Crystal & Space group & System & Method & Remark & Result & observed \\
\hline
Pt2Al & Pmma & +3% biaxial strain in the (001) plane, other dimensions held & DFT-r2SCAN & - & mean nearest-neighbor separation 2.631 Å; d$_{min}$(Al–first shell) 2.570 Å; maximum first-shell bond length around aluminum 3.076 Å & - \\
Ga4Y3N7 & R3m & - & DFT-PBEsol & - & average electron effective mass 0.29 m0 & - \\
C3H7NO2 & P-1 & - & rVV10 & - & E$_{form}$ -0.52 eV/atom & formation enthalpy -517.1 kJ/mol \\
Ta$_4$Os$_2$NiPdSn$_4$ & No. 82 & +3% biaxial strain in the (001) plane, other dimensions held & DFT-r2SCAN & - & E(ε) − E(0) 40.02 meV/atom; mean biaxial stress (tension positive) 10.22 GPa & - \\
InGa3Al2N6 & C222 & -1% biaxial strain in the (001) plane & DFT-HSE06 & - & theoretical E$_g$^dir 3.077 eV & - \\
Pt$_2$Cu$_2$Ga & No. 166 & - & DFT-HSE06 & - & cell volume per atom 14.0 Å3/atom & - \\
barium metastannate & No. 148 & at 15 GPa & DFT-r2SCAN & - & cell volume per atom 14.3 Å3/atom & BaSnO3 (Pm-3m) at ambient pressure: volume 13.87 Å³/atom (diffraction) \\
NaLi$_2$AgI$_4$ & No. 121 & - & r²SCAN+D3(BJ)-ATM & - & cell volume per atom 35.3 Å3/atom & - \\
RuFe$_2$AlC & No. 123 & spins parallel & DFT-r2SCAN & doubtful & cell volume per atom 11.6 Å3/atom & - \\
Co$_6$PdFe & No. 25 & - & DFT (LDA) & doubtful: it includes the strain energy of another functional's geometry & E$_{form}$ 0.08 eV/atom & - \\
Na$_2$ScCrO$_4$ & No. 10 & - & RPA@r²SCAN & - & E$_{form}$ -2.66 eV/atom & - \\
Co$_3$Pt$_2$Ni$_3$ & No. 166 & - & DFT-HSE06 & doubtful: the cell isn't fully relaxed & DOS within ~0.2 eV of E$_F$ 0.461 states/eV per atom; spin polarization near the Fermi level -52.67 %; largest atomic spin magnetic moment 2.182 μB & - \\
iron monoaluminide & No. 221 & +0.8% biaxial strain in the (111) plane & rev-vdW-DF2 & - & cell volume per atom 11.8 Å3/atom & unstrained FeAl (Pm-3m): volume 12.32 Å³/atom (diffraction) \\
TiWRu$_3$Co$_3$ & No. 115 & - & DFT-PBEsol & - & E$_{form}$ -0.17 eV/atom & - \\
UBiTe & No. 129 & +2% biaxial strain in the (001) plane & DFT-PBEsol & - & out-of-plane strain normal to (001) -0.939 % & - \\
CaMn$_2$As$_2$ & No. 129 & - & DFT-HSE06 & not the ground state & magnetization M 1.75 μB per atom & - \\
hexagonal iron monogermanide & No. 191 & - & rMS-RPBEl & - & DOS within ~0.2 eV of E$_F$ 0.641 states/eV per atom; spin polarization near the Fermi level -40.11 %; largest atomic spin magnetic moment 1.501 μB & ordered moment 1.6 μB (single crystal, for Fe, 4.2 K, single-crystal neutron diffraction) \\
Sc$_6$Zn$_5$Si & No. 65 & - & DFT (LDA) & doubtful: the average over energy may be far from the value at the Fermi level itself, and can even change the other way & DOS within ~0.4 eV of E$_F$ 0.723 states/eV per atom & - \\
MgNi$_5$ & No. 65 & - & DFT-HSE06 & - & theoretical VBM–CBM gap 0.00 eV & - \\
indium pyrosilicate & No. 227 & +5.4% shear strain between [001] and [110] & DFT-r2SCAN & - & average electron effective mass 0.31 m0 & - \\
MnPd9Au2 & P4/mmm & - & PET-OMat-S (machine-learned potential) & - & compression modulus 150 GPa & - \\
AgH$_2$OCl & No. 51 & -2% biaxial strain in the (001) plane & PET-MAD-S 1.6 (machine-learned potential) & - & E(ε) − E(0) 1.052 meV/atom; mean biaxial stress (tension positive) -0.582 GPa & - \\
CrB-type ScSi & Cmcm & +1% biaxial strain in the (100) plane & mBEEF & - & DOS within ~0.2 eV of E$_F$ 0.500 states/eV per atom; mean Fermi velocity ⟨v$_F$⟩ 4.468 10⁵ m/s; E(ε) − E(0) 1.653 meV/atom; mean biaxial stress (tension positive) 1.851 GPa & - \\
PdAgZnAl & No. 216 & on the lattice of PdAgZnIn & DFT-r2SCAN & - & C$_{44}$ 43.40 GPa; Hill-averaged Poisson ratio 0.360 & - \\